First-principles data

1. orthorhombic CrAs (#62): PET-OMat-S (machine-learned potential) V/N 15.2 Å³/atom; vs measured: volume 15.57 Å³/atom (diffraction)
2. monoclinic AgCu2Co (#10): EAM (force field) (remark: without LO-TO splitting) maximum zone-center phonon frequency (no LO-TO splitting) 255 cm-1